CsTmZnSe3 (Cmcm), Gd incorporated on the Tm sublattice (Gd_Tm), in the growth that favours it most by r2SCAN+rVV10 with HSE06 band edges => formation energy with Fermi level in mid gap -0.01 eV
amorphous titanium dioxide–monolayer molybdenum diselenide interface by r2SCAN with hybrid band edges (remark: a learned potential made the glass; this method failed its lab check) => electron barrier 0.006 eV
SrIrAs2 (Cmcm), 193Ir Mössbauer spectrum by r2SCAN => quadrupole splitting (Ir) -1.79 mm/s, field gradient Vzz (Ir) -11.1 ×10²¹ V/m², field gradient's asymmetry (Ir) 0.52
BaLa(BO3)2 (R-3) by r2SCAN => Curie temperature 48 K, mean field temperature 137 K, Curie Weiss temperature 137 K, magnon bandwidth 625 meV, spin wave stiffness 441 meV Å², exchange stiffness 1.1 pJ/m
clinopyroxene CaZnGe2O6 (C2/c), Al on Ge's site by HSE06 => transition level above valence band (0/-1) 1.08 eV, transition level below conduction band (0/-1) 3.42 eV
Ba4AsS2 (Cmcm) by HSE06 => computed band gap 0.28 eV
MnSnO4 (Cmmm) by r2SCAN+U => rms displacement along one axis at 298 K (Mn) 0.052 Å, rms displacement along one axis at 298 K (Sn) 0.053 Å, rms displacement along one axis at 298 K (O) 0.072 Å
Mg5Ir2Cu (Pbam) by r2SCAN => field gradient Vzz (Ir) -1.35 ×10²¹ V/m², field gradient's asymmetry (Ir) 0.80, quadrupole coupling size (Ir) 26.6 MHz, highest NQR line (Ir) 14.7 MHz
V1.75Mn0.25O5 (Pmmn), randomly substituted solid solution by HSE06 => computed band gap 2.75 eV
SrMg2AuSi (I4mm) by r2SCAN => field gradient Vzz (Au) -25.3 ×10²¹ V/m², field gradient's asymmetry (Au) 0.00, quadrupole coupling size (Au) 335 MHz, highest NQR line (Au) 167 MHz
Lu2Ru0.5Ti1.5O7 (Fd-3m), randomly substituted solid solution by HSE06 => computed band gap 2.25 eV
Zn2PN3(100) deposited on aluminum phosphate (10-10) by r2SCAN+rVV10 => work of separation 0.76 J/m², interface dipole -0.91 eV
AuNb8Se20 (C2/m), 197Au Mössbauer spectrum by r2SCAN+rVV10 => quadrupole splitting (Au) 2.64 mm/s, field gradient Vzz (Au) 24.5 ×10²¹ V/m², field gradient's asymmetry (Au) 0.30
BaBiF6 (P42/mcm) by r2SCAN => energy above hull 104 meV/atom, cohesive energy 4.14 eV/atom, formation energy with spin-orbit coupling -2.869 eV/atom
CsVOF3 (Pbam), at 300 K by r2SCAN+U => lattice thermal conductivity (c) 2.4 W/(m K)
half-Heusler TiRhSb (F-43m), holes by HSE06 + SOC => highest power factor over relaxation time (with a coefficient of at least 100 microvolt per K, 300 K) 15 ×10¹⁰ W/(m K² s)
Ba4MgSbO8 (Cmmm) by r2SCAN => quadrupole coupling size (Sb) 16.8 MHz, highest NQR line (Sb) 4.93 MHz
KAg2SbS4 (I-42m) by revTPSS => lattice constant a 6.883 Å, lattice constant c 8.549 Å; vs experiment: a = 6.886, c = 8.438 Å (crystal structure determination)
La2O2(CO3) (C2/c), at 300 K by r2SCAN => lattice thermal conductivity within one 100 nm grain (a) 2.0 W/(m K), lattice thermal conductivity within one 100 nm grain (b) 2.0 W/(m K), lattice thermal conductivity within one 100 nm grain (c) 2.1 W/(m K)
Mg14CoMnO16 (Pmmm) by r2SCAN => slowest magnon speed 0.82 km/s
PmScNpO6 (P-31c) by r2SCAN (remark: 4f levels left out) => formation energy with spin-orbit coupling -3.508 eV/atom
Y2Au/aluminum arsenide (110) interface by r2SCAN with HSE06 band edges (remark: this method failed its lab check) => electron barrier 0.49 eV
hexagonal perovskite Ba5Ta4O15, Nd incorporated on the Ba sublattice (Nd_Ba), site 2d at 1/3 2/3 0.21, in the growth that favours it most by r2SCAN with HSE06 band edges (remark: further charges may be stable) => formation energy with Fermi level at valence band top (charge +1) -3.56 eV
La3CuGe3 (Imm2) by r2SCAN => field gradient Vzz (Cu) 5.57 ×10²¹ V/m², field gradient's asymmetry (Cu) 0.49, quadrupole coupling size (Cu) 29.7 MHz, highest NQR line (Cu) 15.4 MHz
Ta5VSn2 (P-4m2) by r2SCAN + SOC => orbital moments (spins along c, V) -0.107 μB, orbital moments (spins along a, V) -0.140 μB
ScMn4Ga8 (I4/mmm) by r2SCAN => Curie Weiss temperature -778 K
Sr2Ir2Cu (Immm), 193Ir Mössbauer resonance by r2SCAN => quadrupole splitting (Ir) 1.33 mm/s, field gradient Vzz (Ir) 8.59 ×10²¹ V/m², field gradient's asymmetry (Ir) 0.20
MoFePt6 (P4/mmm) by r2SCAN + SOC => orbital moments (spins along b, Mo) 0.015 μB, orbital moments (spins along b, Fe) 0.078 μB, orbital moments (spins along a, Mo) 0.008 μB, orbital moments (spins along a, Fe) 0.063 μB
cesium hexachloroplumbate(IV) (110) deposited on bismuth diselenide (100) by r2SCAN+rVV10 with HSE06 band edges => valence offset (film less substrate) -2.06 eV, conduction offset (film less substrate) -0.33 eV
GaAsO4 (C2221), at 300 K by r2SCAN => frequency below which heat is carried in 100 nm grains (90%) 140 cm-1
BaAl2Ti2O8 (P-3), n-type conduction by HSE06 + SOC (remark: The electrons are so heavy that they may hop rather than move in bands, which the calculation assumes) => Seebeck coefficient at 300 K (doping 1e+18 per cm³) -801 μV/K, Seebeck coefficient at 300 K (doping 1e+19 per cm³) -603 μV/K, Seebeck coefficient at 300 K (doping 1e+20 per cm³) -405 μV/K, Seebeck coefficient at 300 K (doping 1e+21 per cm³) -212 μV/K
15R-SiC by r2SCAN (remark: signs depend on the cell's orientation) => electrons' part of the Pockels coefficient (r51) 0.53 pm/V, electrons' part of the Pockels coefficient (r13) 0.55 pm/V, electrons' part of the Pockels coefficient (r33) -0.89 pm/V, electrons' part of the Pockels coefficient (r22) -0.15 pm/V